Within WC, CsCl-type LaZn (Pm-3m) is found to have a density of states within about 0.2 eV of the Fermi level of 1.006 states/eV per atom and a mean Fermi velocity of 4.301 10⁵ m/s.

Pt2CuAl (P3m1) was studied in PBE, where its density of states within about 0.2 eV of the Fermi level equals 0.394 states/eV per atom and its mean Fermi velocity equals 5.933 10⁵ m/s.

Within RPBE, tetragonal RuRhAl2 (No. 123) is found to have a density of states within about 0.2 eV of the Fermi level of 0.409 states/eV per atom and a mean Fermi velocity of 5.562 10⁵ m/s.

Within PBEsol, hexagonal BaAu2 (No. 191) (biaxially strained by -1% in the (10-10) plane) is found to have a density of states within about 0.2 eV of the Fermi level of 0.337 states/eV per atom, a mean Fermi velocity of 6.113 10⁵ m/s, a Drude plasma energy (mean over directions) of 4.255 eV, a resistivity times mean free path, ρλ (mean over directions) of 22.15 10⁻¹⁶ Ω m², an energy relative to the unstrained cell of 0.842 meV/atom and a mean in-plane stress, positive in tension of -0.541 GPa.

Within r2SCAN, tetragonal ZrRuPtSi2 (No. 119) is found to have a density of states within about 0.2 eV of the Fermi level of 0.350 states/eV per atom.

Within LDA, bcc Mo (at a pressure of 2.5 GPa) is found to have a density of states within about 0.2 eV of the Fermi level of 0.627 states/eV per atom, a mean Fermi velocity of 8.148 10⁵ m/s, a Drude plasma energy (mean over directions) of 9.181 eV and a resistivity times mean free path, ρλ (mean over directions) of 5.568 10⁻¹⁶ Ω m². In experiments on Mo (Im-3m), the product of resistivity and mean free path is 7.7 10⁻¹⁶ Ω m² (film, 295 K, by Fuchs' model, Fuchs-Sondheimer fit of resistivity against thickness). In experiments on Mo (Im-3m) at ambient pressure, the plasma energy is 7.2 eV (295 K, Drude fit).

cubic LiIn2Ge (No. 225) was studied in SCAN, where its density of states within about 0.2 eV of the Fermi level equals 0.515 states/eV per atom and its mean Fermi velocity equals 6.852 10⁵ m/s.

Within PBE, trigonal HfNb2CN2 (No. 164) is found to have a density of states within about 0.2 eV of the Fermi level of 0.380 states/eV per atom.